Within EAM (force field), AgAl (No. 65) (remark: doubtful: it relaxed to a cell whose proportions differ from the given one's by over 8%) is found to have a V/N of 17.3 A^3/atom. Experiment gives AgAl (R-3m) a volume of 17.18 Å³/atom (diffraction).

Within PBE0, Bi3InS3Se3 (No. 160) is found to have a computed direct band gap of 1.569 eV.

calcite-type scandium borate (No. 167) (on the lattice of InBO3) was studied in HSE06 hybrid DFT, where its computed direct band gap equals 6.073 eV.

Gd3PtAg3 (R-3) was studied in PBE+U, where its highest spin moment of any atom equals 6.960 Bohr magnetons.